{"formula": "ordered Mg0.5Cd0.5GeAs2", "sg": "I-4, tetragonal", "xc": "B1WC", "calculated E_gap [eV]": 1.0}
{"formula": "Sn4CdPbS2Te4", "sg": "Cm", "xc": "HSE06 hybrid DFT", "calculated E_gap [eV]": 0.5}
{"formula": "InAl4P4Sb", "sg": "R3m", "xc": "DFT-LDA", "remark": "without LO-TO splitting", "highest Γ-point phonon frequency [cm^-1]": 463}
{"formula": "ordered SiSe0.5S1.5", "sg": "C2, monoclinic", "xc": "DFT (PBEsol)", "polycrystalline longitudinal elastic wave velocity vl [km s⁻¹]": 4.213, "isotropic aggregate VS [km s⁻¹]": 2.540, "elastic Debye temperature θD [K]": 295.6}
{"formula": "Al2SiTe", "sg": "I-42d", "xc": "DFT (PBEsol)", "remark": "doubtful", "electron effective mass [m₀]": 0.33}
{"formula": "SrInAlGe2", "sg": "P3m1, trigonal", "xc": "MACE-MPA-0 (machine-learned potential)", "lowest zone-centre optic mode frequency (negative when imaginary) [cm^-1]": 56.75}
{"formula": "ordered In0.25Al0.75Sb0.5As0.5", "sg": "Amm2, orthorhombic", "xc": "r2SCAN meta-GGA", "mh* (harmonic average over directions) [m₀]": 0.170}
{"formula": "Li2Tl2STe3", "sg": "C2", "xc": "DFT (PBEsol)", "lowest zone-centre optic mode frequency (negative when imaginary) [cm^-1]": 35.62}
{"formula": "ordered ZrTiAs0.5Sb0.5", "sg": "I4mm, tetragonal", "xc": "HSE12s", "mean atomic volume [Å³ per atom]": 19}
{"formula": "KHS", "sg": "P2_1/m, monoclinic", "case": "-1.2% (001) biaxial strain", "xc": "r2SCAN meta-GGA", "lattice parameter along the a axis [Å]": 4.302, "b-axis lattice constant [Å]": 4.868, "c lattice constant [Å]": 6.612, "mass density [g/cm3]": 1.761, "average nearest-neighbor distance [Å]": 1.864, "shortest H–neighbor distance in the first coordination shell [Å]": 1.345, "experimental value": "KHS (P21/m): a = 4.306, b = 4.91, c = 6.538 Å (4 K, neutron powder diffraction, on the paper's own axes); unstrained KHS (rhombohedral, R-3m): density 1.69 g/cm³ (directly measured, not from X-rays)"}
{"formula": "LaPt2AgSi2", "sg": "P-3m1, trigonal", "xc": "r2SCAN meta-GGA", "electronic DOS in a window of about ±0.2 eV centered on the Fermi energy [states/eV per atom]": 0.493, "intraband plasma frequency ωp (isotropic average) [eV]": 5.512, "ab-plane unscreened plasma frequency [eV]": 6.427, "free-carrier plasma energy in the c direction [eV]": 2.924, "orientationally averaged ρλ figure of merit [10⁻¹⁶ Ω m²]": 11.69, "in-plane ρλ product [10⁻¹⁶ Ω m²]": 9.156}
{"formula": "Cd2PbS2Se", "sg": "P1, triclinic", "case": "same cell size and shape as Cd2HgS2Se", "xc": "HSE06 hybrid DFT", "average nearest-neighbor distance [Å]": 2.653, "avg. NN distance at the Pb site (2 neighbors) [Å]": 2.903}
{"formula": "TaRhCo", "sg": "P6_3/mmc, hexagonal", "xc": "r2SCAN meta-GGA", "mean atomic volume [Å³ per atom]": 14}
{"formula": "La2Pd2O3N", "sg": "Fmmm", "xc": "r2SCAN meta-GGA", "mass density [g/cm3]": 7.998, "average nearest-neighbor distance [Å]": 2.204, "lattice parameter along the a axis [Å]": 6.744, "b-axis lattice constant [Å]": 8.224, "c lattice constant [Å]": 8.274, "avg. NN distance at the Pd site (4 neighbors) [Å]": 2.062}
{"formula": "NaHSe", "sg": "Amm2", "xc": "rev-vdW-DF2", "formation energy from the elements [eV/atom]": -0.6, "experimental value": "NaHSe (II, R-3m): formation enthalpy -116.3 kJ/mol"}
{"formula": "SrCdZn2In", "sg": "Imm2, orthorhombic", "xc": "r2SCAN+SOC", "formation energy from the elements [eV/atom]": -0.3}
{"formula": "anatase-type ZrO2", "sg": "I41/amd", "case": "+1.2% biaxial strain in the (110) plane", "xc": "r2SCAN meta-GGA", "mean atomic volume [Å³ per atom]": 15, "experimental value": "unstrained ZrO2 (P21/c): volume 11.73 Å³/atom (298 K, diffraction)"}
{"formula": "NaLiTeO4", "sg": "I-4, tetragonal", "case": "under uniaxial strain of +0.8% in the [110] direction", "xc": "B3LYP", "calculated E_gap [eV]": 4.9}
{"formula": "CsLiZnF6", "sg": "P312", "case": "+3% shear strain between [11-20] and [1-100]", "xc": "r2SCAN meta-GGA", "remark": "doubtful: two programs disagree under PBEsol", "shortest Zn–neighbor distance in the first coordination shell [Å]": 1.877}
{"formula": "GaAl5PAs5", "sg": "P3m1, trigonal", "xc": "SCAN", "mh* (harmonic average over directions) [m₀]": 0.280}
{"formula": "TiSi", "sg": "Cmcm, orthorhombic", "xc": "N12-SX", "calculated E_gap [eV]": 0.0, "experimental value": "TiSi (Pnma): band gap 0 eV (metallic, no gap)"}
{"formula": "ordered Cd0.5Hg0.25Zn0.25S", "sg": "Amm2, orthorhombic", "xc": "HSE06 hybrid DFT", "remark": "doubtful: it includes the strain energy of another functional's geometry", "formation energy from the elements [eV/atom]": -0.6}
{"formula": "ordered Ba0.8Ca0.2Te", "sg": "I4/mmm, tetragonal", "xc": "HSE06 hybrid DFT", "mass density [g/cm3]": 4.890, "average nearest-neighbor distance [Å]": 3.377, "lattice parameter along the a axis [Å]": 4.914, "c lattice constant [Å]": 34.52, "avg. NN distance at the Ca site (6 neighbors) [Å]": 3.403}
{"formula": "MgO2", "sg": "Pnnm, orthorhombic", "xc": "MN12-SX", "calculated E_gap [eV]": 6.0, "experimental value": "MgO2 (Pa-3): optical gap 4.41 eV (nanostructure, UV-Vis absorption)"}